BaSrPd4As4 (C2/m) was studied in r2SCAN, where its N(E) within ~0.4 eV of EF equals 0.439 states/eV per atom.

the AlSb(110) surface (F-43m, no. 216) (15.4 Å thick layer) was studied in rSCAN, where its electron affinity χ equals 4.30 eV. In experiments on the (110) surface of AlSb (F-43m), the electron affinity is 3.6 eV (single crystal, (110) face, 300 K).

In-site Si (Si_In) (site 1 of 2) in InGaAlN3 (Cm, no. 8) (substitution level 1/6) was studied in PBE, where its substitutional energy equals -1.62 eV.

Within LDA, the (010) surface of MgZnO2 (C2/m) (4.6 Å film) (remark: doubtful: the gap is so narrow that the bands may be crossed or inverted) is found to have a calculated electronic band gap of 0.02 eV. Experimentally, MgZnO2 (alloy, P63mc) has a band gap of 4.5 eV (film).